{"compound": "Na3CuI4", "space_group": "R-3m", "system": "at 1 GPa", "method": "PBEsol+U", "average volume per atom [Å3/atom]": 28.5}
{"compound": "S", "space_group": "P3_221", "method": "PBE+D3(BJ)", "average volume per atom [Å3/atom]": 23.0, "measured": "S (Fddd): volume 25.78 Å³/atom (diffraction)"}
{"compound": "cubic CaTiO3", "space_group": "Pm-3m", "system": "under an applied pressure of 12 GPa", "method": "MACE-MPA-0 (machine-learned potential)", "average volume per atom [Å3/atom]": 11.1, "measured": "CaTiO3 (Pnma) at ambient pressure: volume 11.18 Å³/atom (298 K, diffraction)"}
{"compound": "TaLiS2", "space_group": "P6_3/mmc", "method": "GGA-PBE", "average volume per atom [Å3/atom]": 18.8}
{"compound": "CdSnO2", "space_group": "P4/nmm", "system": "under an applied pressure of 2 GPa", "method": "optB88-vdW", "average volume per atom [Å3/atom]": 16.5}
{"compound": "ilmenite-type LiAsO3", "method": "vdW-DF-cx", "average volume per atom [Å3/atom]": 9.9, "measured": "volume 9.48 Å³/atom (diffraction)"}
{"compound": "Cd4HgS5", "space_group": "Cm", "method": "MACE-MPA-0+D3(BJ) (machine-learned potential)", "average volume per atom [Å3/atom]": 25.5}
{"compound": "MnFePd2", "space_group": "I-4m2", "method": "GGA-PBEsol", "average volume per atom [Å3/atom]": 13.5}
{"compound": "MnFe3N", "space_group": "Pm-3m", "system": "-1% uniaxial strain along [110]", "method": "LDA", "average volume per atom [Å3/atom]": 10.3}
{"compound": "HfTaC2", "space_group": "P4/mmm", "method": "LDA", "average volume per atom [Å3/atom]": 11.3}
{"compound": "MgGe2SnO5", "space_group": "P3m1", "method": "rVV10", "average volume per atom [Å3/atom]": 15.1}
{"compound": "ZnBiF6", "space_group": "R-3", "system": "uniaxially strained by +1.2% along [0001]", "method": "GGA-PBE", "average volume per atom [Å3/atom]": 17.1}
{"compound": "Lu2CoRu5B4", "space_group": "Cmmm", "system": "-1% biaxial strain in the (010) plane", "method": "AM05", "average volume per atom [Å3/atom]": 12.2}
{"compound": "PdPtCo2O4", "space_group": "C2/m", "system": "(100) in-plane biaxial strain of -1.5%", "method": "GGA-PBEsol", "average volume per atom [Å3/atom]": 9.9}
{"compound": "YSc2AlN4", "space_group": "I-4m2", "method": "PET-OMAD-S (machine-learned potential)", "average volume per atom [Å3/atom]": 11.4}
{"compound": "HfSn3O8", "space_group": "P-42m", "system": "under an applied pressure of 2 GPa", "method": "revPBE", "average volume per atom [Å3/atom]": 12.0}
{"compound": "Bi2TiWO8", "space_group": "C2", "system": "uniaxially strained by +2.4% along [010]", "method": "GGA-PBE", "average volume per atom [Å3/atom]": 13.5}
{"compound": "Al3P2As", "space_group": "P3m1", "method": "SevenNet-l3i5 (machine-learned potential)", "average volume per atom [Å3/atom]": 21.6}
{"compound": "ordered Sn0.25Ge0.25Si0.5O2", "space_group": "Pmmm", "method": "rigid-ion Morse (force field)", "average volume per atom [Å3/atom]": 9.5}
{"compound": "RuNiGe4", "space_group": "R-3m", "system": "+3% biaxial strain in the (11-20) plane", "method": "SevenNet-0 (machine-learned potential)", "average volume per atom [Å3/atom]": 16.7}
{"compound": "Y2CdS4 thiospinel", "system": "(001) in-plane biaxial strain of +1.5%", "method": "LDA", "average volume per atom [Å3/atom]": 24.2}
{"compound": "GaY2BSb4", "space_group": "Pm", "method": "GGA-PBEsol", "average volume per atom [Å3/atom]": 26.2}
{"compound": "ordered In0.875Al0.125As", "space_group": "Pmm2", "method": "GGA-PBEsol", "average volume per atom [Å3/atom]": 27.5}
{"compound": "ScAgC2", "space_group": "P4/nmm", "method": "PW91", "average volume per atom [Å3/atom]": 13.0}